DFT results

According to HSE06, Na2CuAs in Cmcm (-1% uniaxial strain along [001]) has a length of lattice vector a of 8.840 Å, a b-axis length of 7.222 Å, a cell parameter along the c axis of 5.285 Å, a mass density of 3.631 g/cm3, a ⟨d_NN⟩ of 2.678 Å and a minimum first-shell distance around As of 2.339 Å. According to HSE06, Pb4CdSTe4 in R-3m has a length of lattice vector a of 4.468 Å, a cell parameter along the c axis of 54.62 Å, a mass density of 7.827 g/cm3, a ⟨d_NN⟩ of 3.117 Å, a minimum first-shell distance around Te of 3.062 Å and a maximum distance from Te to its first-shell neighbors of 3.249 Å. According to r2SCAN, ordered AlAs0.25Sb0.75 in P-4m2 has a length of lattice vector a of 4.287 Å, a cell parameter along the c axis of 12.10 Å, a mass density of 4.096 g/cm3, a ⟨d_NN⟩ of 2.608 Å, a minimum first-shell distance around Sb of 2.655 Å and a maximum distance from Sb to its first-shell neighbors of 2.659 Å. According to r2SCAN, BaPt5 in P6/mmm has a length of lattice vector a of 5.581 Å, a cell parameter along the c axis of 4.311 Å, a mass density of 15.89 g/cm3, a ⟨d_NN⟩ of 2.779 Å and a mean separation ⟨d⟩ between platinum and its 6 closest neighbors of 2.711 Å. Experiment gives BaPt5 (P6/mmm) a = 5.51, c = 4.34 Å (quoted from Pearson's handbooks) and a density of 16.21 g/cm³ (CaCu5 type, X-ray density, X-ray powder diffraction).